DFT results

## Ge5Si3 [P3m1]
CHGNet 0.3.0 (machine-learned potential) results
lowest optical phonon at the zone centre (negative if imaginary): 25.25 cm⁻¹

## Cs2PbSnI6 [Pmc21], biaxially strained by +1.5% in the (001) plane
MS2 results
theoretical band gap: 2.19 eV
measured: CsPb0.5Sn0.5I3 (alloy, Pnma): band gap = 1.34 eV (film, optical absorption)

## Hg4S2SeTe [P3m1]
DFT (PBEsol) results
remark: doubtful
volume: 28.6 Å³ per atom

## Au3In2Sb [C2/m]
DFT (PBEsol) results
density of states within about 0.2 eV of the Fermi level: 0.357 states/eV per atom

## In3P2As [P3m1]
PET-OMAD-S (machine-learned potential) results
volume: 26.3 Å³ per atom

## Cs2AgSbBr6 double perovskite [Fm-3m], biaxially strained by -2% in the (001) plane
PET-OMat-S (machine-learned potential) results
energy relative to the unstrained cell: 3.028 meV/atom
mean in-plane stress, positive in tension: -0.732 GPa

## Ni3Ag2Cu3In4 [P3m1]
MACE-MPA-0 (machine-learned potential) results
energy of formation: 0.03 eV per atom

## 1T-SnSe2, pressurized to 2 GPa
GW (G0W0 from PBE) results
theoretical band gap: 0.56 eV
measured: SnSe2 (P-3m1) at ambient pressure: band gap = 1.02 eV

## RuNbO4 [Cmmm]
DFT-LDA results
density of states within about 0.2 eV of the Fermi level: 0.659 states/eV per atom
spin polarisation near the Fermi level: -38.15 %
largest spin moment on one atom: 0.628 μB

## Cr3CN2 [P-3m1]
DFT (PBEsol) results
net moment: 0.79 μB per atom

## Na2PbTiO4 [I-4m2]
MACE-MPA-0 (machine-learned potential) results
volume: 13.8 Å³ per atom

## Pb7SnS4Se4 [Cmmm], biaxially strained by -1% in the (100) plane
PBE0 results
theoretical band gap: 0.00 eV

## MoSTe, freestanding sheet
DFT (PBE) results
remark: doubtful
electron affinity: 3.40 eV

## scheelite HfGeO4, biaxially strained by +3% in the (001) plane
rev-vdW-DF2 results
mean electron mass: 0.76 electron masses

## C15 CaPt2 [Fd-3m], pressurized to 1.5 GPa
DFT (PBE) results
volume: 18.9 Å³ per atom

## Ge3Si3N8 [Pm]
revPBE results
theoretical band gap: 3.37 eV